{"formula": "matlockite-type PbFI", "observed": "volume 26.33 Å³/atom (293 K, diffraction)", "xc": "DFT (r2SCAN)", "cell volume per atom [A^3/atom]": 27.7}
{"formula": "Nd2Ru2GeSi", "sg": "P4mm", "case": "at 4 GPa", "xc": "hybrid DFT (HSE06)", "net magnetization [μB per atom]": 1.18}
{"formula": "In2Ga2As3Sb", "sg": "P3m1", "case": "-1% biaxial strain in the (0001) plane", "xc": "rev-vdW-DF2", "strain energy [meV/atom]": 1.991, "⟨σ_∥⟩ (tension positive) [GPa]": -1.131}
{"formula": "Nb2V", "sg": "I4/mmm", "case": "keeping the VMo2 lattice", "xc": "DFT (r2SCAN)", "average nearest-neighbor distance [Å]": 2.650, "mean Nb-site bond distance (CN = 8) [Å]": 2.697}
{"formula": "Hg3SSeTe", "sg": "P3m1", "xc": "DFT (r2SCAN)", "calculated band gap E_g [eV]": 0.00}
{"formula": "In5NP2As2", "sg": "R3m", "case": "-1.6% biaxial strain in the (0001) plane", "xc": "r2SCAN50", "calculated min. direct gap [eV]": 1.359, "strain energy [meV/atom]": 6.417, "⟨σ_∥⟩ (tension positive) [GPa]": -2.803}
{"formula": "SnCaSeO6", "sg": "P312", "xc": "v2-sregTM", "calculated band gap E_g [eV]": 2.63}
{"formula": "stannite-type ZnCu2GeS4", "case": "+2.4% strain applied along the [001] axis", "observed": "unstrained ZnCu2GeS4 (stannite, I-42m): band gap 2.25 eV (300 K, direct)", "xc": "DFT-LDA", "calculated band gap E_g [eV]": 0.47}
{"formula": "GaGe2Sb", "sg": "I-42d", "xc": "r2SCAN+SOC", "remark": "doubtful: it includes the strain energy of another functional's geometry", "formation energy per atom [eV atom⁻¹]": -0.01}
{"formula": "Au4Ti", "sg": "I4/m", "case": "uniaxial [100] strain of +1.5%, laterally clamped", "xc": "DFT (PBEsol)", "remark": "without LO-TO splitting", "top zone-centre optical mode [1/cm]": 202}
{"formula": "baddeleyite-type HfO2", "case": "(010) plane strained biaxially by -1%", "observed": "unstrained HfO2 (monoclinic, P21/c): thermal conductivity 1.14 W/(m K)", "xc": "DFT (PBEsol)", "lowest zone-centre optic mode frequency (negative when imaginary) [1/cm]": 133.1, "κ_l,avg (300 K) [W m⁻¹ K⁻¹]": 14.35, "directionally averaged lattice thermal conductivity at 300 K without isotope scattering [W m⁻¹ K⁻¹]": 14.41}
{"formula": "ordered Ta0.5Nb0.5PtS3Se", "sg": "Cm", "xc": "r2SCAN+D3(BJ)", "formation energy per atom [eV atom⁻¹]": -0.75}
{"formula": "Ta2O5", "sg": "C2/m", "case": "(100) plane strained biaxially by +1%", "observed": "unstrained Ta2O5 (Amm2): band gap 4.0 eV (powder, diffuse reflectance)", "xc": "HISS+SOC", "calculated min. direct gap [eV]": 5.639}
{"formula": "ordered Ga0.5Al0.5Se", "sg": "P-6m2", "xc": "r2SCAN+D3(BJ)", "remark": "without LO-TO splitting", "top zone-centre optical mode [1/cm]": 464}
{"formula": "HfNiCuIn", "sg": "F-43m", "xc": "DFT-LDA", "formation energy per atom [eV atom⁻¹]": -0.37}
{"formula": "Pb3SSe2", "sg": "I4/mmm", "xc": "hybrid DFT (HSE06)", "unit-cell parameter a [Å]": 4.319, "lattice parameter c [Å]": 18.32, "volumetric mass density [g/cm3]": 7.889, "average nearest-neighbor distance [Å]": 3.019, "average bond length from Se to its 6 closest atoms [Å]": 3.066}